Simulation summary

tetragonal TiMn2Ga5 (No. 139), j: 0.6, double counting: fixed, bands: r2scan, kelvin: 600 / r2SCAN+DMFT at 600 K with J = 0.6 eV and a fixed double counting, paramagnetic, with an assumed rate for phonons / DMFT resistivity in the paramagnetic state at 600 K 174 μΩ cm / thermopower S (DMFT, PM phase, 600 K) 4 μV K⁻¹
Sc5Rh (C2/m), (001) surface / DFT (r2SCAN) / E_surf 1.24 J m⁻²
Mn8Ir (I4/mmm), (211) surface / DFT (r2SCAN) / E_surf 1.85 J m⁻²
orthorhombic Al4SiC4 (No. 62), temperature: 300 / Boltzmann equation in r2SCAN+rVV10 / average lattice thermal conductivity at 300 K (r2SCAN+rVV10) 19.02 W/(m·K) / lowest principal lattice thermal conductivity at 300 K from the phonon Boltzmann equation with r2SCAN force constants 16.90 W/(m·K) / κ_L anisotropy (max/min) at 300 K from the r²SCAN phonon BTE 1.27 / average phonon broadening relative to mode frequency at 300 K from the BTE with the r2SCAN functional 2.00 % / coherence fraction κ_C/(κ_P + κ_C) at 300 K from r2SCAN BTE calculations 4.00 %
thortveitite-type In2Si2O7 / Meep, on r2SCAN with the gap of HSE06 / flat-lens zone efficiency at λ = 633 nm 14.5 %
orthorhombic Cu6Ag (No. 71), (110) facet / DFT (r2SCAN) / E_surf 1.38 J m⁻²
rhombohedral Ta2MnAl3 (No. 166), (02-21) facet / DFT (r2SCAN) / WF 4.22 eV
AgIn2AsS2 (Cc) / DFT (r2SCAN) / ρ 5.08 g/cm3 / E_compound − E_competing phases 31 meV atom⁻¹ / atomization energy per atom 3.22 eV per atom
shandite-type Pd3Pb2S2 / r2SCAN+rVV10, from the Fermi surface / direction-averaged plasma frequency 1.87 eV
cubic TaV3 (No. 225) / DFT (PBEsol) / ρ 9.77 g/cm3 / E_compound − E_competing phases 139 meV atom⁻¹ / D(E_F) 1.72 per eV per atom
ZnWO4 (P2/c), temperature: 300 / hybrid DFT (HSE06) / κ_ph at 300 K along the most thermally conductive direction, from the BTE at the HSE06 level 5.46 W/(m·K) / isotropic average of κ_l at 300 K in the absence of isotopic disorder (HSE06 Boltzmann transport calculation) 3.65 W/(m·K) / relative contribution of four-phonon processes to the scattering of heat-carrying modes at 300 K, from the Boltzmann transport equation with HSE06 11.1 % / thermal-conductivity-weighted median phonon mean free path at 300 K from HSE06 BTE calculations 7.9 nm / κ_L along a at 300 K (HSE06, BTE) 3.54 W/(m·K) / lattice thermal conductivity along the b axis at 300 K from the Boltzmann transport equation with HSE06 1.99 W/(m·K); vs lab value: thermal conductivity = 4.54 W/(m K) (along c, 300 K, steady-state longitudinal heat flow)
BaPtGe (P213) / DFT (r2SCAN) / compression modulus 73 GPa